Computed values

Q: What does r2SCAN+D3(BJ) give for RuBi4Br2 [I4/m] ((110)-plane biaxial strain: +1%)?
A: The c lattice constant is 6.851 angstrom, the nearest-neighbor distance averaged over all atoms is 2.867 angstrom, the shortest Ru nearest-neighbour distance is 2.768 angstrom and the longest Ru–X distance (X = first-shell neighbor) is 2.920 angstrom.

Task: estimate the TM result for MgBeSnPbAs4 [P1] (remark: doubtful: it includes the strain energy of another functional's geometry).
Answer: enthalpy of formation -0.11 eV atom⁻¹

Q: What does PBEsol give for TaNbCo4 [F-43m]?
A: The cell volume per atom is 12.2 Å^3/atom.

Q: What does mBEEF give for MoPt [Pmma] (-1.5% biaxial strain in the (001) plane)?
A: The cell volume per atom is 14.4 Å^3/atom.

Task: estimate the MACE-MPA-0 (machine-learned potential) result for Sc6C3N2 [R-3m].
Answer: c44 62.57 GPa, Hill-averaged Poisson ratio 0.313, speed of sound (longitudinal, polycrystalline) 6.997 km/s, polycrystalline transverse sound velocity 3.653 km/s and Debye temperature (elastic) 493.5 K

Q: What does r2SCAN give for MgCu2TiS4 [I-4] (remark: doubtful)?
A: The hole conductivity effective mass (directional harmonic mean) is 1.314 mₑ.

Task: estimate the LDA result for Mo4AuGeC2 [P-6m2].
Answer: cell volume per atom 13.2 Å^3/atom

Task: estimate the r2SCAN result for Ti7CoCu8 [Pmm2] (ε_[001] = -3%, uniaxial).
Answer: cell volume per atom 13.6 Å^3/atom

Task: estimate the r2SCAN result for Ag4Cd4Bi [I4/mmm].
Answer: D(E) averaged from about 0.2 eV below to about 0.2 eV above EF 0.276 states/eV per atom

Task: estimate the r2SCAN result for A15 Mo3Pt [Pm-3n] (+1% biaxial strain in the (001) plane).
Answer: cell volume per atom 15.7 Å^3/atom
In experiments on unstrained Mo3Pt (Pm-3n), the volume is 15.50 Å³/atom (diffraction).

Q: What does PBEsol give for K4TlInCl6 [C2/m] ((010)-plane biaxial strain: +1%)?
A: The strain energy is 0.611 meV per atom and the average in-plane stress (tensile positive) is 0.314 GPa.

Q: What does HSE06+D3 give for C4H6N6O3 [C2/c] ((001)-plane biaxial strain: -1.2%)?
A: The longest O–X distance (X = first-shell neighbor) is 1.352 angstrom.

Q: What does PBEsol give for TiCo4Cu [F-43m]?
A: The c44 is 95.25 GPa, the highest spin magnetic moment among all atomic sites is 1.125 μ_B, the Hill-averaged Poisson ratio is 0.308, the speed of sound (longitudinal, polycrystalline) is 6.005 km/s, the polycrystalline transverse sound velocity is 3.164 km/s and the Debye temperature (elastic) is 467.1 K.

Q: What does HSE06 give for CrBiS2 [R-3m]?
A: The calculated band gap is 0.00 eV.

Q: What does MACE-MPA-0 (machine-learned potential) give for MnPd5P [P4/mmm] (remark: without LO-TO splitting)?
A: The highest-frequency Γ mode without LO–TO splitting is 296 cm-1.

Q: What does r2SCAN give for Pb3Si3C8 [R3m]?
A: The enthalpy of formation is 1.05 eV atom⁻¹.

Task: estimate the PBEsol result for Fe2TeS6 [P42/mnm] (P = 10 GPa).
Answer: magnetic moment per atom 0.28 μB per atom

Q: What does LDA give for In5AlAs6 [Pm] (remark: doubtful: it includes the strain energy of another functional's geometry)?
A: The enthalpy of formation is -0.24 eV atom⁻¹.

Q: What does rSCAN give for CrRh4 [I4/m]?
A: The D(E) averaged from about 0.2 eV below to about 0.2 eV above EF is 0.965 states/eV per atom, the spin polarization near EF is 24.20 % and the highest spin magnetic moment among all atomic sites is 2.910 μ_B.

Q: What does Stillinger-Weber (force field) give for Cd6S4SeTe [P3m1]?
A: The arithmetic mean of the Voigt and Reuss shear moduli is 33.99 GPa, the isotropic Young's modulus in the Voigt–Reuss–Hill (VRH) scheme is 85.01 GPa, the c11 is 103.5 GPa, the c12 is 35.13 GPa, the c13 is 31.21 GPa and the c33 is 108.8 GPa.

Task: estimate the r2SCAN result for CoCu15 [P-6m2].
Answer: enthalpy of formation 0.06 eV atom⁻¹

Task: estimate the evGW@r2SCAN result for SnZnSe2 [P3m1] (P = 2 GPa).
Answer: calculated direct band gap 1.050 eV

Task: estimate the PBEsol result for Al2Au2Sn [P3m1].
Answer: enthalpy of formation -0.07 eV atom⁻¹

Q: What does r2SCANh give for CuCrCl3Br [P1] (remark: not the ground state)?
A: The highest spin magnetic moment among all atomic sites is 2.973 μ_B.

Q: What does TASK give for SiO2 [P6322]?
A: The calculated direct band gap is 8.632 eV.
In experiments on SiO2 (P42/mnm), the optical gap is 8.75 eV (single crystal, 290 K, optical absorption threshold).

Task: estimate the r2SCAN result for Ta2Nb2Ir5 [Immm].
Answer: bulk modulus 284 GPa

Task: estimate the r2SCAN result for Pb5Se5S [C2/m].
Answer: D(E) averaged from about 0.4 eV below to about 0.4 eV above EF 0.536 states/eV per atom

Q: What does MACE-MPA-0 (machine-learned potential) give for Fe6Pd5Ni [Immm]?
A: The arithmetic mean of the Voigt and Reuss shear moduli is 70.91 GPa, the isotropic Young's modulus in the Voigt–Reuss–Hill (VRH) scheme is 186.1 GPa, the Hill-averaged Poisson ratio is 0.312, the speed of sound (longitudinal, polycrystalline) is 5.258 km/s, the polycrystalline transverse sound velocity is 2.747 km/s and the Debye temperature (elastic) is 383.0 K.

Task: estimate the PBEsol result for Hf5BSn3 [P63/mcm].
Answer: cell volume per atom 19.3 Å^3/atom

Q: What does r2SCAN give for Ni11Si5 [Pm-3m]?
A: The enthalpy of formation is -0.37 eV atom⁻¹.

Q: What does HSE06+D3 give for ScSb3Se4Te2 [Cm]?
A: The calculated band gap is 0.96 eV.

Task: estimate the r2SCAN result for Cu2ZnO4 [I41/a] (fixed Ag2ZnO4 cell).
Answer: nearest-neighbor distance averaged over all atoms 1.916 angstrom and average distance from the Cu site to its 4 nearest neighbors 1.893 angstrom